Simulation summary

At the HSE06 hybrid DFT level, Hg2ZnBr2Cl2 in C2 shows a calculated band gap of 3.5 eV.
At the r2SCAN meta-GGA level, Zr2NbC3 in C2/m shows a calculated band gap of 0.0 eV.
According to r2SCAN+rVV10, RbHgF3 in Pnma has a calculated band gap of 1.4 eV.
According to HSE06 hybrid DFT, CaAgSF in R-3m has a calculated band gap of 2.5 eV.
At the r2SCAN0 level, RbCa23BiZr3O32 in Cm shows a calculated band gap of 5.1 eV.
At the HSE06 hybrid DFT level, Ca2CuH5 in Ama2 shows a calculated band gap of 2.9 eV.
At the r2SCAN+rVV10 level, GdBi23TeSe29S6 in Cm shows a calculated band gap of 0.5 eV.
At the HSE06 hybrid DFT level, karelianite (vanadium sesquioxide) shows a calculated band gap of 1.6 eV. Experiment gives V2O3 (monoclinic, antiferromagnetic insulator, C2/c) a band gap of 0.75 eV (single crystal, optical conductivity).
At the HSE06 hybrid DFT level, TiGeO4 in Cmcm shows a calculated band gap of 3.1 eV.
According to HSE06 hybrid DFT, Ruddlesden-Popper barium orthoplumbate has a calculated band gap of 2.5 eV. In experiments on Ba2PbO4 (I4/mmm), the band gap is 1.45 eV (powder, diffuse reflectance).
According to HSE06 hybrid DFT, KBa3MgTa3N8 in P21/c has a calculated band gap of 3.3 eV.
According to r2SCAN meta-GGA, Y7Ni22 in Fm-3m has a calculated band gap of 0.0 eV.
At the HSE06 hybrid DFT level, CaO2 (calcium peroxide) in I4/mmm shows a calculated band gap of 5.0 eV.
According to r2SCAN meta-GGA, RbHfAsS in P4/nmm has a calculated band gap of 0.1 eV.
According to HSE06 hybrid DFT, B5C2N5 in P2/c has a calculated band gap of 2.0 eV.
According to r2SCAN meta-GGA, Th5N6 in C2/m has a calculated band gap of 0.0 eV.